Simulation summary

- B1 calcium sulfide: r2SCAN meta-GGA directional harmonic mean hole mass ⟨1/m_h*⟩⁻¹ 0.526 m_e
- half-Heusler ZrCoAs: DFT-LDA wavenumber of the lowest-lying optical phonon at the Brillouin zone centre (negative if imaginary) 229.6 1/cm
- rutile FeF2 (P42/mnm): DFT (PBE) (remark: not the ground state) maximum local spin moment 3.680 μB; vs experiment: ordered moment 4.05 μB (for Fe, at a low temperature)
- ordered W₀.₇₅Mo₀.₂₅Se₂ (Imm2): PBE+D3(BJ) (remark: doubtful) electron effective mass m* 0.49 m_e